Computed values

Formula	Symmetry	Case	Theory	Average volume per atom [Å³ per atom]	measured
W2N	R-3m	-	PET-OMAD-S (machine-learned potential)	11.9	-
In2AlPAs2	Cm	-	PET-OMat-S (machine-learned potential)	26.3	-
HfRuN2	P-6m2	-	PBE	11.1	-
ordered Al0.75In0.25	Pm-3m	-	PBE	19.2	-
BiSbSTe2	R3m	-2.4% biaxial strain in the (0001) plane	PBE+D3(BJ)	28.8	-
Sr2ZnN2	I4/mmm	-1% biaxial strain in the (001) plane	PET-MAD-S 1.6 (machine-learned potential)	18.6	unstrained Sr2ZnN2 (I4/mmm): volume = 19.24 Å³/atom (diffraction)
8H-ZnS	-	-	MACE-MPA-0 (machine-learned potential)	20.2	volume = 19.71 Å³/atom (8-layer polytype, diffraction)
Ge2SbGaTe5	P3m1	+1.2% uniaxial strain along [0001]	rev-vdW-DF2	28.6	-